Computed values

LiMgGa2Ge2 (P3m1) was studied in DFT-PBE, where its density of electronic states g(E) within roughly 0.2 eV on either side of the Fermi level equals 0.294 states/eV per atom. Within DFT-r2SCAN, Y2NAs (P3m1) is found to have a calculated energy band gap of 1.55 eV. Within DFT-r2SCAN, NiAl2 (I4/mmm) (+1% biaxial strain in the (001) plane) is found to have a density of electronic states g(E) within roughly 0.2 eV on either side of the Fermi level of 0.247 states/eV per atom and a Fermi-surface average of v_F of 8.224 10⁵ m/s. Within DFT-r2SCAN, cubic Rb2SiF6 (-0.5% [001] uniaxial strain) is found to have a frequency of the lowest Γ-point optical mode (negative values denote imaginary frequencies) of 83.73 cm⁻¹, a direction-averaged optical dielectric constant of 1.887, a direction-averaged n(0) of 1.374 and a n_e − n_o of 0.000. In experiments on unstrained Rb2SiF6 (Fm-3m), the refractive index is 1.3534 (at 589 nm). GaAl2BSb4 (Pm) was studied in MACE-MPA-0+D3(BJ) (machine-learned potential), where its compression modulus equals 68 GPa. InGaO3 (R-3) (+2.4% biaxial strain in (0001), no Poisson relaxation) was studied in DFT-PBEsol, where its mean distance to the closest neighbouring atom equals 2.026 Å, its min. Ga–1NN distance equals 1.996 Å and its maximum first-shell Ga–neighbour separation r_max equals 2.106 Å. AlBP2 (R3m) was studied in DFT-PBEsol, where its calculated energy band gap equals 0.34 eV. Within DFT-r2SCAN, Zn2As2O7 (C2/m) (ε_biax = -1% in the (010) plane) is found to have an average electron effective mass of 0.31 mₑ. Fe3Ni (Pm-3m) (using the Fe3Pd cell parameters) was studied in SevenNet-l3i5 (machine-learned potential), where its polycrystalline longitudinal sound velocity equals 4.372 km/s, its aggregate shear-wave velocity V_S equals 2.291 km/s and its θ_D from elastic constants equals 324.1 K. ordered MgS0.5Se0.5 (R3m) (external pressure of 3 GPa) was studied in GLLB-SC, where its calculated direct gap E_g,dir equals 5.322 eV. Within HSE06@PBE, wurtzite SiGe (P63mc) is found to have a calculated direct gap E_g,dir of 0.993 eV. CsRbLi4Br6 (C2/m) was studied in DFT-PBEsol, where its mean atomic volume equals 27.8 Å³/atom. MoGe3 (Pm-3n) was studied in SCAN, where its density of electronic states g(E) within roughly 0.2 eV on either side of the Fermi level equals 0.484 states/eV per atom. RbLaBi (I4/mmm) was studied in MACE-MPA-0 (machine-learned potential), where its shear modulus (VRH average) equals 11.57 GPa, its isotropic Young's modulus in the Voigt–Reuss–Hill (VRH) scheme equals 28.77 GPa, its elastic stiffness coefficient c11 equals 37.45 GPa, its elastic stiffness coefficient c12 equals 12.52 GPa, its elastic stiffness coefficient c13 equals 8.73 GPa and its elastic stiffness coefficient c33 equals 33.88 GPa. Within MACE-MPA-0 (machine-learned potential), BaAu2ZrSe4 (Imm2) (remark: without LO-TO splitting) is found to have a highest-frequency Γ mode without LO–TO splitting of 231 cm⁻¹. Within DFT-PBEsol, Mn3FeNi4 (P4/mmm) (ε_biax = +2% in the (001) plane) is found to have a total magnetic moment per atom of 2.05 Bohr magnetons per atom. Within MACE-MPA-0 (machine-learned potential), spherocobaltite (CoCO3) is found to have a mean atomic volume of 9.8 Å³/atom. In the lab, CoCO3 (R-3c) shows a volume of 9.39 Å³/atom (diffraction). Within PBE+D3(BJ), Mo2SSe3 (P3m1) (+3.6% uniaxial strain along [0001], other dimensions held) is found to have a mean distance to the closest neighbouring atom of 2.488 Å, a min. Se–1NN distance of 2.522 Å and a maximum first-shell Se–neighbour separation r_max of 2.531 Å. Within HSE06@PBE, Li2SeO4 (Cmcm) is found to have a calculated energy band gap of 5.56 eV. Within DFT-PBEsol, MgZnSSe (R3m) (on the lattice of CdZnSSe) is found to have a calculated energy band gap of 1.70 eV. Within DFT-PBE, TiMo2 (Fmmm) is found to have a unit cell dimension a of 3.152 Å, a b-axis lattice constant of 4.569 Å, a c lattice constant of 13.27 Å, a density of 8.337 g cm⁻³, a mean distance to the closest neighbouring atom of 2.697 Å and a min. Ti–1NN distance of 2.733 Å. Within DFT-PBEsol, MgGeN2 (R3m) (external pressure of 12 GPa) is found to have a unit cell dimension a of 3.121 Å, a c lattice constant of 15.83 Å, a density of 4.662 g cm⁻³, a mean distance to the closest neighbouring atom of 1.842 Å and a mean distance d_avg of the 4 nearest atoms from the Mg site of 1.975 Å. In the lab, MgGeN2 (Pna21) at ambient pressure shows a density of 4.41 g/cm³ (X-ray density, X-ray powder diffraction). Within DFT-PBEsol, BaCa2F6 (P-3m1) (ε_biax = -1.6% in the (0001) plane) is found to have a mean atomic volume of 15.2 Å³/atom. Li2TaNbO6 (Fm-3m) was studied in DFT-r2SCAN (remark: doubtful), where its m_h* (harmonic average over directions) equals 1.608 mₑ.